| crystal | symmetry | case | functional | remark | result | experiment |
|---|---|---|---|---|---|---|
| ThCr2Si2-type LaPd2As2 | - | - | PBE | - | mass density 8.367 g/cm3; average nearest-neighbour interatomic distance 2.710 Å; cell parameter a 4.346 Å; lattice parameter c 10.54 Å; ⟨dNN⟩ (La site, 16-fold coordination) 3.371 Å | - |
| α′-CoFe | - | - | r2SCAN | - | density of states N(E) averaged over approximately EF ± 0.2 eV 0.363 states/eV per atom; avg. Fermi velocity vF 5.713 10⁵ m/s; degree of spin polarisation around EF -23.84 %; maximum local spin moment 3.044 Bohr magnetons | ordered moment = 2.9 μB (for Fe, ordered alloy, neutron diffraction and magnetometer) |
| ScGe2SbTe5 | P3m1, No. 156 | - | GW (G0W0@PBE) | - | calculated direct band gap 0.580 eV | - |
| rock-salt tin telluride | - | uniaxial strain ∥ [110]: +1.6% | PET-MAD-S 1.6 (machine-learned potential) | - | strain energy 0.950 meV atom⁻¹; uniaxial normal stress (compression negative) 0.580 GPa | - |
| 2H-gold | - | - | PBE+D4 | - | atomic volume 17.4 Å3/atom | volume = 17.77 Å³/atom (diffraction) |
| intermetallic Cu2CdSn | P-6m2, No. 187 | (11-20)-plane biaxial strain: +2.4%, cell clamped out of plane | PBE | - | average nearest-neighbour interatomic distance 2.660 Å; shortest Sn–neighbor distance in the first coordination shell 2.766 Å; longest Sn–X distance (X = first-shell neighbor) 2.769 Å | - |
| ruthenium germanide (RuGe) | Pm-3m, No. 221 | - | PBE | - | atomic volume 14.0 Å3/atom | - |
| ZrVCN | P4/mmm, No. 123 | lattice parameters set to ZrNbCN values | PBEsol | - | C12 101.0 GPa; C13 77.47 GPa; C33 331.2 GPa; C44 134.1 GPa; polycrystalline Poisson's ratio ν (Hill average) 0.187; longitudinal acoustic velocity (polycrystalline average) 7.831 km s⁻¹ | - |
| TaCr2 | P63/mmc | +1.2% biaxial strain in the (11-20) plane | PBE | - | density of states N(E) averaged over approximately EF ± 0.4 eV 0.976 states/eV per atom; strain energy 4.352 meV atom⁻¹; average of the two in-plane principal stresses (tension taken as positive) 4.233 GPa | - |
| scandium copper iron sulfide (ScCuFe2S4) | P4/mmm, No. 123 | lattice parameters set to ScCuMn2S4 values | PBEsol | - | total magnetic moment per atom 0.56 μ_B/atom | - |
| sodium strontium arsenide (Na5Sr2As3) | I4/mmm, No. 139 | - | LDA | doubtful: it includes the strain energy of another functional's geometry | formation energy from the elements -0.59 eV/atom | - |
| intermetallic Fe2Co5 | I4/mmm, No. 139 | -1% (001) biaxial strain | LDA | doubtful | cell parameter a 2.367 Å; lattice parameter c 24.07 Å; mass density 10.01 g/cm3; average nearest-neighbour interatomic distance 2.367 Å; shortest Fe–neighbor distance in the first coordination shell 2.367 Å; longest Fe–X distance (X = first-shell neighbor) 2.398 Å | - |
| lanthanum chromium oxide (La2CrO6) | I-42m, No. 121 | (001)-plane biaxial strain: -1.5%, cell clamped out of plane | PET-OMat-S (machine-learned potential) | - | strain energy 4.944 meV atom⁻¹; average of the two in-plane principal stresses (tension taken as positive) -3.389 GPa | - |
| Cu2InGaO4 | C2/m | +2% uniaxial strain along [001], other dimensions held | PET-OMAD-S (machine-learned potential) | - | strain energy 3.064 meV atom⁻¹; uniaxial normal stress (compression negative) 3.868 GPa | - |
| indium gallium phosphide (InGaP2) | P3m1, No. 156 | - | GW (G0W0@PBE) | - | calculated direct band gap 1.275 eV | InGaP2 (alloy, F-43m): band gap = 1.9 eV (295 K) |
| calcium lead tin oxide (Ca2PbSnO6) | I4/m, No. 87 | at 6 GPa | r2SCAN | - | calculated energy gap 1.65 eV | - |
| scandium indium aluminum oxide (Sc2InAlO6) | P-6m2, No. 187 | - | PBEsol | - | formation energy from the elements -2.87 eV/atom | - |
| zirconium nickel zinc germanide (Zr2Ni2ZnGe) | Amm2, No. 38 | - | PBEsol | - | total magnetic moment per atom 0.00 μ_B/atom | - |
| rock-salt lithium hydride | - | +1% (001) biaxial strain | PBEsol | - | strain energy 0.211 meV atom⁻¹; average of the two in-plane principal stresses (tension taken as positive) 0.950 GPa | - |
| TiNbGe2Si2 | F222 | -2% uniaxial strain along [010] | revPBE | - | density of states N(E) averaged over approximately EF ± 0.2 eV 0.263 states/eV per atom | - |
| antimony pentoxide | P2_1/c, No. 14 | +0.8% (100) biaxial strain | r2SCAN | - | CBM effective mass 0.24 m_0 | - |
| yttrium gallium aluminum oxide (Y2GaAlO6) | R3, No. 146 | - | PBEsol | - | formation energy from the elements -3.07 eV/atom | - |
| quartz (silica) | P3_221, No. 154 | at 10 GPa | PBE | - | atomic volume 11.1 Å3/atom | SiO2 (P3221) at ambient pressure: volume = 12.56 Å³/atom (298 K, diffraction) |
| Rb2PdC2 | P-3m1 | - | PBE | - | Voigt–Reuss–Hill shear modulus 13.40 GPa; Hill Young's modulus EH 35.13 GPa; C11 32.93 GPa; C12 15.13 GPa; C13 9.03 GPa | - |
| TiNb4CN4 | C2/m, No. 12 | - | PET-OMat-S (machine-learned potential) | - | lowest zone-center optical phonon frequency (negative if imaginary) 101.8 cm^-1 | - |
| Pt | Fm-3m | - | SCAN | - | C44 29.74 GPa | C44 = 76.5 GPa (single crystal, 300 K) |
| L12 FePt3 | Pm-3m | - | MACE-MPA-0 (machine-learned potential) | not the ground state | atomic volume 15.0 Å3/atom | volume = 14.42 Å³/atom (diffraction) |
| intermetallic RuCuAl2 | P4/mmm, No. 123 | - | PBEsol | - | C13 125.0 GPa; C33 251.4 GPa; C44 108.5 GPa; intraband plasma frequency ωp (isotropic average) 5.590 eV; ħω_p,ab 5.853 eV; c-axis Drude plasma frequency 5.025 eV | - |
| gallium aluminum nitride (GaAlN2) | P3m1, No. 156 | uniaxial strain ∥ [11-20]: -0.75% | LDA | without LO-TO splitting | highest Γ-point phonon frequency 719 cm^-1 | - |
| In3GaP4 | Cm | - | vdW-DF-cx | doubtful: it includes the strain energy of another functional's geometry | formation energy from the elements -0.20 eV/atom | - |
| indium aluminum phosphide (InAlP2) | F-43m, No. 216 | - | PBEsol | - | atomic volume 22.8 Å3/atom | - |
| copper | - | - | CHGNet 0.3.0 (machine-learned potential) | - | bulk modulus B0 171 GPa | bulk modulus = 140 GPa (fcc) |